Simulation summary

r2SCAN predicts that Cs2Pt3S4 in Fmmm, no. 69 has a mean atomic volume of 27.4 A^3/atom. In experiments on it, the volume is 26.22 Å³/atom (diffraction).
MEAM (force field) gives Co3Cu in R-3m, no. 166 a mean atomic volume of 11.3 A^3/atom.
PBEsol gives Ta2NiAl3 in P63/mmc a mean atomic volume of 14.5 A^3/atom.
r2SCAN predicts that Ta4Nb3 in P6/mmm has a mean atomic volume of 18.4 A^3/atom.
r2SCAN gives In4Te3S in Pm, no. 6 (remark: doubtful: it relaxed to a cell whose proportions differ from the given one's by over 8%) a mean atomic volume of 31.6 A^3/atom.
PET-OMAD-S (machine-learned potential) gives Sb2InS4Cl in P-1 a mean atomic volume of 21.8 A^3/atom. In the lab, Sb2InS4Cl (C2/m) shows a volume of 24.32 Å³/atom (293 K, diffraction).
r2SCAN predicts that Cd4Pt4SiGe3 in Pm has a mean atomic volume of 17.7 A^3/atom.
PBEsol gives NaAuSe2 in P21/c, no. 14 a mean atomic volume of 23.8 A^3/atom. As measured, NaAuSe2 (P21/c) has a volume of 23.74 Å³/atom (diffraction).
PBEsol predicts that Zr3TiFe4H4 in Fmm2, no. 42 has a mean atomic volume of 10.7 A^3/atom.
r2SCAN+rVV10 predicts that GeAsF5 in P1, no. 1 has a mean atomic volume of 15.1 A^3/atom.
SevenNet-0 (machine-learned potential) gives TaMo7W in Imm2, no. 44 a mean atomic volume of 16.2 A^3/atom.
PET-MAD-S 1.6 (machine-learned potential) gives HgAsP in P3m1, no. 156 a mean atomic volume of 24.9 A^3/atom.
MACE-MPA-0 (machine-learned potential) gives LaPrNi4In2 in C2/m a mean atomic volume of 19.4 A^3/atom.
BEEF-vdW gives TiPd2 in I4/mmm, no. 139 a mean atomic volume of 15.8 A^3/atom.
SevenNet-0 (machine-learned potential) gives W3CrB4 in Imm2, no. 44 a mean atomic volume of 10.2 A^3/atom.
PBEsol predicts that RbLi2Br3 in Immm, no. 71 has a mean atomic volume of 26.7 A^3/atom.